Task: estimate the HSE06+D3 result for MgGeO3 (space group P21/m).
Answer: calculated Eg^dir 5.398 eV
In the lab, MgGeO3 (Pbca) shows an optical gap of 5.68 eV (polycrystal, 295 K, diffuse reflectance).